{"formula": "C3H3BrO2", "sg": "Cmc2_1", "case": "at 3 GPa", "xc": "DD-r²SCANH", "theoretical smallest valence-to-conduction band gap at the same k-point [eV]": 5.313, "median of the optical transition energies [eV]": 11.91}
{"formula": "2H-ScCuO2", "sg": "P63/mmc", "case": "+1.5% uniaxial strain along [0001]", "experiment": "unstrained ScCuO2 (3-layer polytype, R-3m): optical gap = 3.88 eV (powder, UV-vis absorption spectra)", "xc": "M06-2X", "remark": "doubtful: the step to a band edge, which was taken from another method's bands, may not hold here", "theoretical smallest valence-to-conduction band gap at the same k-point [eV]": 7.083}
{"formula": "ZnAlSbSe", "sg": "R3m", "xc": "hybrid DFT (HSE06)", "theoretical smallest valence-to-conduction band gap at the same k-point [eV]": 0.970, "direction-averaged hole mass mh (harmonic mean) [m₀]": 0.229}
{"formula": "PtSnTiSe6", "sg": "P312", "case": "at 4 GPa", "xc": "LAK", "remark": "doubtful: the gap is so narrow that the bands may be crossed or inverted", "theoretical smallest valence-to-conduction band gap at the same k-point [eV]": 0.211}
{"formula": "TlSr2BiO5", "sg": "Immm", "xc": "DD-RSH-CAM", "theoretical smallest valence-to-conduction band gap at the same k-point [eV]": 4.094}
{"formula": "ordered Al0.5Ga0.5N", "sg": "P3m1", "xc": "GW (G₀W₀@LDA)", "theoretical smallest valence-to-conduction band gap at the same k-point [eV]": 4.355}
{"formula": "C3NH5Br", "case": "ultrathin sheet", "xc": "hybrid DFT (HSE06)", "theoretical smallest valence-to-conduction band gap at the same k-point [eV]": 5.188}
{"formula": "Cu2MgSiSSe3", "sg": "Cm", "xc": "hybrid DFT (HSE06)", "theoretical smallest valence-to-conduction band gap at the same k-point [eV]": 2.218, "direction-averaged hole mass mh (harmonic mean) [m₀]": 0.508}